Zn6S2TeSe3 (P1) (+1.5% uniaxial strain along [001], other dimensions held) was studied in GGA-PBEsol (remark: without LO-TO splitting), where its highest optical phonon frequency at Γ equals 304 1/cm.
ScAlO3 (R-3) was studied in r2SCAN meta-GGA (remark: without LO-TO splitting), where its highest optical phonon frequency at Γ equals 709 1/cm.
Within PET-OMat-S (machine-learned potential), Ca2Ag3Ga (Cm) (remark: without LO-TO splitting) is found to have a highest optical phonon frequency at Γ of 184 1/cm.
Within MACE-MPA-0 (machine-learned potential), VIrCo (P63/mmc) (+1.5% biaxial strain in the (0001) plane, other dimensions held) (remark: without LO-TO splitting) is found to have a highest optical phonon frequency at Γ of 196 1/cm.
Within HSEsol, SnGeS4 (Cmmm) (remark: without LO-TO splitting) is found to have a highest optical phonon frequency at Γ of 404 1/cm.
InGaY2N4 (R3m) (+3.6% uniaxial strain along [11-20]) was studied in GGA-PBEsol (remark: without LO-TO splitting), where its highest optical phonon frequency at Γ equals 640 1/cm.
Sc2Te2O6ClF (Pm) was studied in GGA-PBEsol (remark: without LO-TO splitting), where its highest optical phonon frequency at Γ equals 811 1/cm.
In3AlAs3Sb (Pmm2) (at 1.5 GPa) was studied in CHGNet 0.3.0 (machine-learned potential) (remark: doubtful: it relaxed to a cell whose proportions differ from the given one's by over 8%; without LO-TO splitting), where its highest optical phonon frequency at Γ equals 266 1/cm.
BaAg2Sn2 (I4/mmm) (-1.5% biaxial strain in the (100) plane) was studied in PET-OMAD-S (machine-learned potential) (remark: without LO-TO splitting), where its highest optical phonon frequency at Γ equals 167 1/cm.
InSb (Cmcm) (+1.2% biaxial strain in the (010) plane) was studied in r2SCAN meta-GGA (remark: doubtful: the k-mesh, or the interpolation on it, may be too coarse; without LO-TO splitting), where its highest optical phonon frequency at Γ equals 158 1/cm. Experimentally, unstrained InSb (F-43m) has a highest zone-centre phonon of 184.8 cm⁻¹.
Within vdW-DF3-opt1, RbBC (P63/mmc) (remark: without LO-TO splitting) is found to have a highest optical phonon frequency at Γ of 799 1/cm.
Within r2SCAN meta-GGA, chalcopyrite ZnSnAs2 (remark: without LO-TO splitting) is found to have a highest optical phonon frequency at Γ of 236 1/cm.